In the lab, TlBr (Pm-3m) shows a formation enthalpy of -173.2 kJ/mol (298.15 K). With GGA-PBEsol, we obtain for NaCl-type thallium bromide a formation energy per atom of -0.9 eV atom⁻¹.

With GGA-PBE, we obtain for the (010) surface of W2MoGeSi5 [Cm] (6.9 Å film) an average nearest-neighbour interatomic distance of 2.551 Å, a geometric slab thickness excluding atomic radii of 5.104 Å and a min. internuclear distance of 2.506 Å.

With GGA-PBE, we obtain for a Ge substitutional on B (GeB) (next to 4 N) in orthorhombic B4N3As [Pmm2, No. 25] (Ge doping level: 12.5%) a mean density of states in a window of roughly ±0.4 eV centred on EF of 0.122 states/eV per atom.

Calculations on a (110) slab of cubic carbon (C) [Fd-3m, No. 227] (H-terminated 13.8 Å slab) with r²SCAN yield an ionisation energy of 3.0 eV.

With GGA-PBEsol, we obtain for tetragonal Mn2CoAu [P4/mmm, No. 123] (remark: not the ground state) a formation energy per atom of 0.1 eV atom⁻¹.

With GGA-PBEsol, we obtain for a Cr substitutional on Mo (CrMo) in rhombohedral MnB2MoO6 [R-3, No. 148] (1/4 substitution) a substitution energy E_sub of -1.0 eV.

With GGA-PBE, we obtain for a (010) slab of FeB-type YNi (film thickness 10.3 Å) a mean density of states in a window of roughly ±0.2 eV centred on EF of 0.721 states/eV per atom.

When Ge2SSe (alloy, Pnma) is measured, the ionisation energy is 5.6 eV (XPS). With HSE06@PBE, we obtain for a sheet of Ge2SSe [P21/m] (2 layers) an ionisation energy of 4.9 eV.

Calculations on a (11-20) slab of rhombohedral NaNCO [R3m, No. 160] (film thickness 8.6 Å) with r2SCAN+rVV10 (remark: doubtful: it includes the strain energy of another functional's geometry) yield an E_surf of 0.3 J/m2.

Calculations on a (110) film of Mg2Si (about 11 Å thick) with HSE06 yield a calculated lowest direct bandgap of 0.863 eV.

With GGA-PBEsol, we obtain for tetragonal CdIn [P4/nmm, No. 129] a unit-cell parameter a of 3.154 Å, a lattice parameter c of 9.286 Å, a density of 8.168 g/cm^3, an average nearest-neighbour interatomic distance of 3.096 Å and a min. internuclear distance of 3.037 Å.

Experiment gives HfN (Fm-3m) a work function of 3.7 eV. Calculations on a (001) slab of rock-salt hafnium nitride [Fm-3m, No. 225] (film thickness 20.4 Å) with optB88-vdW yield a work function Φ of 2.3 eV.

Calculations on a sheet of WMoS4 [Pmmn] (3 layers) with PBE+D3(BJ) yield an energy of cleavage of 0.6 J/m2.

Calculations on a (11-20) slab of trigonal CSi3 [P3m1, No. 156] (film thickness 11.8 Å) with GGA-PBEsol yield an E_surf of 0.6 J/m2.

Calculations on Hf substituting for Fe in Fe6AlInC2 [Fm-3m] (8.33% Hf) with GGA-PBEsol yield a mean density of states in a window of roughly ±0.4 eV centred on EF of 0.981 states/eV per atom, a degree of spin polarisation around EF of -29.11 %, a M_tot per cell of 13.1 Bohr magnetons and a largest local magnetic moment (spin contribution) of 1.639 Bohr magnetons.

Calculations on a sheet of As2Se3 with r²SCAN yield an ionisation energy of 5.7 eV.